Simulation summary

magnesium manganese vanadium oxide (Mg3Mn2V2O8) (#12)
functional: r²SCAN+rVV10
mean atomic volume: 10.0 A^3/atom

cobalt nickel germanide (CoNiGe) (#194)
functional: r²SCAN
largest site-resolved magnetic moment: 1.08 Bohr magnetons
net magnetization: 0.00 T
magnitude of the spin polarisation P at the Fermi energy: 0.0 %
ferromagnetic stabilization energy relative to the lowest competing magnetic order: -24 meV per magnetic atom

Eu1 O6 Sb1 Si1 (#149)
functional: r²SCAN
total magnetic moment per atom: 0.67 Bohr magnetons per atom

NaLi2GaP2 (I-42d)
functional: r²SCAN+rVV10
total magnetic moment per atom: 0.00 Bohr magnetons per atom

cesium cobalt selenide (Cs2Co3Se4) (#72)
functional: r²SCAN+rVV10
calculated E_g (direct): 1.01 eV

Al1 Cl1 Se1 (#62)
functional: G0W0 with the Bethe-Salpeter equation (from r²SCAN)
remark: estimated for the indirect exciton, with the direct one at 5.33 eV
calculated optical band gap (G0W0-BSE): 5.21 eV

manganese oxide (Mn2O3) (#43)
functional: r²SCAN+U+rVV10
largest site-resolved magnetic moment: 3.36 Bohr magnetons
net magnetization: 1.87 T
ferromagnetic stabilization energy relative to the lowest competing magnetic order: 11.1 meV per magnetic atom
measured: Mn2O3 (Pbca): ordered moment = 3.1 μB (for Mn, 2 K, neutron powder diffraction)

TlSe-type InGaTe2 (I4/mcm)
functional: rev-vdW-DF2
calculated energy gap: 0.00 eV

Cl1 Pd3 Se5 (#2)
functional: r²SCAN+rVV10
mean atomic volume: 21.9 A^3/atom

Br1 Cl3 Cs2 Mg1 (#62)
functional: HSEsol
formation energy: -2.05 eV/atom

barium silver tin selenide (BaAg2SnSe4) (#23)
functional: HSEsol
calculated E_g (direct): 1.12 eV
ρ_calc: 5.95 g/cc
energy above the convex hull of competing phases: -33 meV atom⁻¹
measured: density = 5.88 g/cm³ (orthorhombic, calculated from X-ray cell)

rubidium silver bromide (RbAgBr3) (#221)
functional: r²SCAN+rVV10
ρ_calc: 4.75 g/cc
energy above the convex hull of competing phases: -16 meV atom⁻¹
atomisation energy per atom: 2.72 eV/atom
total DOS at the Fermi energy: 0.26 per eV per atom